Calculated properties

Q: What does MACE-MPA-0 (machine-learned potential) give for KInClBr in P4mm, No. 99 (remark: without LO-TO splitting)?
A: The ω_max(Γ) is 127 cm⁻¹.

Task: estimate the PBE+D3(BJ) result for VW₂MoSe₈ in P6̄m2, No. 187.
Answer: net magnetic moment μ 0.1 μ_B/atom

Task: estimate the AM05 result for PdCo in R-3m (-2.25% biaxial strain in the (0001) plane, other dimensions held) (remark: not the ground state).
Answer: net magnetic moment μ 0.0 μ_B/atom
Measurements on unstrained PdCo (alloy, Fm-3m) find a saturation moment per atom of 1.165 μB (magnetic induction).

Task: estimate the GFN1-xTB (tight binding) result for Ti₃CN₂ in C2/m, No. 12 ((001) biaxial strain, ε = -1%).
Answer: E_strain 2.350 meV atom⁻¹ and average in-plane stress (tensile positive) -4.536 GPa